DFT results

Th3P4-type La₃Te₄ / HSEsol / theoretical bandgap 0.00 eV
indium(I) iodide [Cmcm] / HSEsol / theoretical bandgap 1.39 eV
B1 lead(II) telluride / r²SCAN / theoretical bandgap 1.08 eV [expt.: band gap = 0.29 eV (cubic, 300 K)]
thorium oxyselenide [P4/nmm] / HSE / theoretical bandgap 1.54 eV [expt.: band gap = 1.65 eV (single crystal, single-crystal optical absorption)]